At the r²SCAN level, Ag$_4$Pt$_3$Pd in C222, no. 21 shows a density of 14.48 g/cm³, a mean distance to the nearest neighbour of 2.800 Å, a lattice constant a of 5.726 Å, a lattice constant b of 7.859 Å, a lattice constant c of 5.725 Å and a mean distance from Pd to its 12 nearest neighbours of 2.837 Å.
Experimentally, BeSe (F-43m) has a highest zone-centre phonon of 501 cm⁻¹ (film, Raman scattering). At the GGA-PBEsol level, BeSe in P4$_2$/mnm, no. 136 (+2% uniaxial strain along [001], other dimensions held) (remark: without LO-TO splitting) shows a highest zone-center phonon of 552 cm⁻¹.
According to GGA-PBEsol, In$_4$Ca$_2$SO$_7$ in R3m, no. 160 has a calculated band gap of 1.4 eV.
At the DFT-LDA level, Cs$_2$GeCl$_4$Br$_2$ in I4/mmm, no. 139 shows a bulk modulus of 19 GPa.
According to HSE, Na4Ba3SrAs4 in P-43m has an electron effective mass of 0.21 electron masses.
At the GGA-PBEsol level, BeRb$_2$O$_2$ in Ibam, no. 72 shows a lowest optical phonon at the zone centre (negative if imaginary) of 45.33 cm⁻¹, a mean electronic relative permittivity of 3.217 and a long-wavelength refractive index (mean over directions) of 1.794.
According to HSE, GaIn$_2$P$_2$As in I$\bar{4}$m2, no. 119 (-1.5% biaxial strain in the (001) plane) has a calculated smallest direct gap of 1.270 eV.
At the rVV10 level, PtSn$_2$S$_4$Se$_2$ in P3m1, no. 156 shows a shear modulus (Hill average) of 21.61 GPa, a Young's modulus (Hill average) of 55.18 GPa, an elastic constant C11 of 124.4 GPa, an elastic constant C12 of 40.42 GPa, an elastic constant C13 of 23.55 GPa and an elastic constant C33 of 32.93 GPa.